[HSE06 hybrid DFT] tetragonal TiWGeSi3 (space group P4mm): near-Fermi-level density of states (DOS, window half-width ≈ 0.2 eV) = 0.255 states/eV per atom
[SevenNet-0 (machine-learned potential)] rhombohedral vanadium ruthenium cobalt silicide (VRuCoSi3) (space group R3m), biaxially strained by +2% in the (0001) plane, cell otherwise fixed: wavenumber of the lowest-lying optical phonon at the Brillouin zone centre (negative if imaginary) = 65.91 1/cm
[DFT (PBEsol)] Zr3TiS8 (space group R-3m): cell volume per atom = 21.7 Å^3/atom
[PET-OMAD-S (machine-learned potential)] trigonal CdMg5S5Se (space group P3m1): bulk elastic modulus = 55 GPa
[r2SCAN meta-GGA] Ca2SiSe5 (space group Cm): wavenumber of the lowest-lying optical phonon at the Brillouin zone centre (negative if imaginary) = 54.94 1/cm
[PET-OMAD-S (machine-learned potential)] cubic intermetallic MgScIrPt (space group F-43m): c11 = 147.6 GPa, c12 = 148.7 GPa, c44 = 89.43 GPa
[r2SCAN meta-GGA] tetragonal calcium iridium cobalt silicide (CaIrCoSi2) (space group I-4m2): lattice constant a = 3.978 Å, cell parameter along the c axis = 9.987 Å, theoretical density = 7.299 g cm⁻³, average nearest-neighbor distance = 2.483 Å
[DFT (PBEsol)] triclinic TlPS2Se2 (space group P1): bulk elastic modulus = 19 GPa
[DFT-LDA] orthorhombic intermetallic MoW2Rh5 (space group Amm2) (remark: doubtful: it includes the strain energy of another functional's geometry): alloy formation enthalpy from the Amm2 parent compounds Mo3Rh5 and W3Rh5 = -7.424 meV/atom
[r2SCAN+SOC] trigonal InGa5N5Sb (space group P3m1): E_form = -0.31 eV per atom
[OFR2] hexagonal vanadium gallium tin carbide (V4GaSnC2) (space group P-6m2): cell volume per atom = 12.4 Å^3/atom
[r2SCAN+D4] rhombohedral ThOHBr (space group R-3m): E_form = -2.54 eV per atom
[HSE06 hybrid DFT] Mg3Cd2HgS6 (space group C2/m): computed band gap Eg = 2.42 eV
[MACE-MPA-0 (machine-learned potential)] tetragonal Hg4S2SeTe (space group I-42m): bulk elastic modulus = 41 GPa
[DFT (PBEsol)] tetragonal scandium manganese silicide (ScMn2Si2) (space group I4/mmm): theoretical density = 4.964 g cm⁻³, average nearest-neighbor distance = 2.426 Å, lattice constant a = 3.727 Å, cell parameter along the c axis = 10.16 Å, mean distance between the scandium site and the 16 closest atoms = 3.018 Å
[mBEEF] SnCGeSi5 (space group Pmm2): E_form = 0.31 eV per atom
[WC] Ag5Sn (space group R32): near-Fermi-level density of states (DOS, window half-width ≈ 0.4 eV) = 0.277 states/eV per atom
[DFT-LDA] trigonal silicon disulfide (space group P3_221), at 1.5 GPa (remark: without LO-TO splitting): maximum zone-center phonon frequency (no LO-TO splitting) = 547 1/cm; vs observed: SiS2 (bulk chain structure of edge-sharing tetrahedra, Ibam) at ambient pressure: highest zone-centre phonon = 630 cm⁻¹ (Raman)
[r2SCAN meta-GGA] ZrMoC (space group P31m) (remark: doubtful): ρab (phonon-limited, 300 K) = 106.8 μΩ·cm, phonon-induced electrical resistivity in the c direction at 300 K = 114.0 μΩ·cm, electron-phonon interaction constant lambda = 0.350, electronic MFP λe (T = 300 K) = 3.263 nm
[optB88-vdW] tetragonal strontium gold copper germanide (SrAuCuGe2) (space group I-4m2): computed band gap Eg = 0.00 eV
[MACE-MPA-0 (machine-learned potential)] orthorhombic Al2NP (space group Pmm2): wavenumber of the lowest-lying optical phonon at the Brillouin zone centre (negative if imaginary) = 103.3 1/cm
[r2SCAN meta-GGA] cubic nickel tin nitride (Ni3SnN) (space group Pm-3m), (111)-plane biaxial strain: +3%: near-Fermi-level density of states (DOS, window half-width ≈ 0.2 eV) = 0.640 states/eV per atom, E_strain = 11.14 meV/atom, avg. in-plane stress (+ = tension) = 5.263 GPa
[DFT (PBEsol)] orthorhombic InAl3AsP3 (space group Amm2): wavenumber of the lowest-lying optical phonon at the Brillouin zone centre (negative if imaginary) = 53.01 1/cm
[r2SCAN meta-GGA] tetragonal sodium mercury tin selenide (Na2HgSnSe4) (space group I-4): c33 = 23.48 GPa, c44 = 12.88 GPa, VRH Poisson's ratio = 0.380, polycrystalline longitudinal sound velocity = 2.758 km/s, speed of sound (shear waves, polycrystal) = 1.213 km/s, elastic Debye temperature θD = 130.0 K
[evGW0@PBEsol] cubic lithium antimonide: computed minimum direct energy gap = 3.225 eV; vs observed: Li3Sb (Fm-3m): smallest direct gap = 3.1 eV (film, optical)
[r2SCAN+D3(BJ)] tetragonal intermetallic Hf3RuCd2 (space group P4/mmm): E_form = -0.25 eV per atom
[RPA@r2SCAN] cubic KAgNaIrH6 (space group F-43m): E_form = -0.13 eV per atom
[r2SCAN meta-GGA] trigonal Ga6N2P3As (space group P3m1), (0001)-plane biaxial strain: +2% (remark: without LO-TO splitting): maximum zone-center phonon frequency (no LO-TO splitting) = 616 1/cm
[HISS] orthorhombic Ca2Co2BSi (space group Immm), (100)-plane biaxial strain: -3%: cell volume per atom = 16.7 Å^3/atom
[DFT (PBEsol)] BeCd2SeTe2 (space group Imm2) (remark: doubtful): average ε∞ = 8.292, zero-frequency electronic refractive index (directional average) = 2.880
[r2SCAN meta-GGA] tetragonal thallium aluminum hydride (Tl2AlH5) (space group P4/mmm): wavenumber of the lowest-lying optical phonon at the Brillouin zone centre (negative if imaginary) = -110.8 1/cm, average ε∞ = 5.555, zero-frequency electronic refractive index (directional average) = 2.357
[r2SCAN meta-GGA] rhombohedral BeMg4S3Te2 (space group R3m): electron effective mass = 0.27 m₀